DFT results

In experiments on unstrained ZnO (P63mc), the band gap is 3.4 eV (0 K). Within HSE06@PBE, wurtzite ZnO in P63mc (-1.6% biaxial strain in the (0001) plane) is found to have a theoretical direct band gap of 2.571 eV. monoclinic Hf2N2O in C2/m was studied in HSEsol, where its theoretical direct band gap equals 3.342 eV. monoclinic ZrHfO4 in Pc was studied in HSE, where its theoretical direct band gap equals 5.928 eV. As measured, MgGeN2 (Pna21) has a band gap of 4.28 eV (film, optical transmittance). rhombohedral MgGeN2 in R-3m (at the lattice parameters of MgSnN2) was studied in PBE0@PBE, where its theoretical direct band gap equals 2.567 eV. Within PBE0@PBE, trigonal Ga4SeS3 in P3m1 (+1.5% biaxial strain parallel to (0001)) is found to have a theoretical direct band gap of 2.479 eV. Within HSE, half-Heusler NiHfSi (under uniaxial strain of +2.25% in the [001] direction) is found to have a theoretical direct band gap of 1.497 eV. In the lab, Sn3N4 (Fd-3m) shows a band gap of 1.55 eV (γ, spinel). spinel Sn3N4 in Fd-3m was studied in r²SCAN, where its theoretical direct band gap equals 0.919 eV. monoclinic YScN2 in C2/m was studied in GGA-PBE (remark: doubtful: the gap is so narrow that the bands may be crossed or inverted), where its theoretical direct band gap equals 0.565 eV. Measurements on CaS (Fm-3m) find a smallest direct gap of 5.34 eV (NaCl structure, 2 K, at X). Within B3LYP, rock-salt CaS in Fm-3m is found to have a theoretical direct band gap of 4.801 eV. Experiment gives unstrained TiBaO3 (tetragonal, P4mm) a smallest direct gap of 3.13 eV (single crystal, 298 K, from k^2 extrapolation, optical absorption edge). rhombohedral TiBaO3 in R3m (+1.5% shear, axes [0001] and [11-20]) was studied in DFT-LDA, where its theoretical direct band gap equals 2.984 eV. Within GGA-PBE, monoclinic TiGeN2O in Cc (+0.75% shear, axes [001] and [100]) is found to have a theoretical direct band gap of 2.641 eV. Experiment gives InCuSSe (alloy, I-42d) a band gap of 1.2 eV. Within HSE, monoclinic InCuSSe in Cc is found to have a theoretical direct band gap of 1.036 eV. InGa2P3 in I-4m2 was studied in HSE, where its theoretical direct band gap equals 2.157 eV. Within B3LYP, orthorhombic FeSb2S4 in Pnma (remark: doubtful) is found to have a theoretical direct band gap of 2.058 eV. Within GLLB-SC, rhombohedral Ga2InScO6 in R3 (+0.75% biaxial strain parallel to (0001)) is found to have a theoretical direct band gap of 5.045 eV. trigonal Be3MgO4 in P3m1 was studied in HSE06@PBE, where its theoretical direct band gap equals 6.444 eV. Within r²SCAN+D3(BJ), monoclinic ZrHfCl8 in P2 (+1.5% biaxial strain parallel to (001)) is found to have a theoretical direct band gap of 4.031 eV. Within HSE06@PBE, a nanosheet of Mg4I5Br3 (in-plane strain: +4.5%, biaxial) is found to have a theoretical direct band gap of 4.707 eV. Within GGA-PBEsol, trigonal TiSi5C6 in P3m1 is found to have a theoretical direct band gap of 1.235 eV. trigonal CdMgTe2 in P3m1 (+3% shear, axes [1-100] and [0001]) was studied in HSE06@PBE, where its theoretical direct band gap equals 1.930 eV. trigonal MoWTe4 in P-3m1 (+1.5% biaxial (0001) strain at constant perpendicular cell length) was studied in HSE06@PBE, where its theoretical direct band gap equals 1.327 eV. Within HSE06@PBE, GeSiO4 in I-4m2 (on the lattice of SnSiO4) is found to have a theoretical direct band gap of 3.864 eV. Experimentally, BN (hexagonal (layered), P63/mmc) has a smallest direct gap of 6.42 eV (film, 300 K, photocurrent excitation spectroscopy). Within LDA (VWN), w-BN in P63mc (-1.6% uniaxial strain along [11-20]) is found to have a theoretical direct band gap of 8.045 eV. B-alpha SnCsI3 (ε = +1.6% along [001], all other strain components zero) was studied in HSE, where its theoretical direct band gap equals 0.795 eV. cubic Pb2NaO6I in Fm-3m was studied in GGA-PBE, where its theoretical direct band gap equals 2.591 eV. Within PBE0@PBE, rhombohedral AlYSe3 in R32 (-3% biaxial strain parallel to (0001)) is found to have a theoretical direct band gap of 2.748 eV. Within GGA-PBEsol, monoclinic ZrSi3O8 in C2 (+1.5% shear, axes [010] and [100]) is found to have a theoretical direct band gap of 5.254 eV. Within WC, BaGa2ZrO6 in P4/mmm is found to have a theoretical direct band gap of 2.140 eV. trigonal ZrS2 in P-3m1 was studied in vdW-DF2, where its theoretical direct band gap equals 1.424 eV. In experiments on unstrained Y2O3 (Ia-3), the band gap is 5.6 eV (approximate). trigonal Y2O3 in P-3m1 (at the lattice parameters of Gd2O3) was studied in GGA-PBE, where its theoretical direct band gap equals 4.114 eV. vacancy-ordered double perovskite Cs2TeCl6 in Fm-3m (external pressure of 2 GPa) was studied in r²SCANh, where its theoretical direct band gap equals 3.486 eV. SiGe7 in Pmm2 (-1% biaxial strain in the (100) plane) was studied in PBE0, where its theoretical direct band gap equals 1.529 eV.